Computed values

[DFT-r2SCAN] BN (P6̄m2): computed largest energy gap near the Fermi level = 4.876 eV, computed electronic gap between occupied and empty levels = 4.876 eV [lab value: optical gap = 6.04 eV (deep-UV cryogenic micro-photoluminescence of the exciton)]
[DFT (LDA)] CsKH₆SnO₆ (R3): computed energy gap = 3.19 eV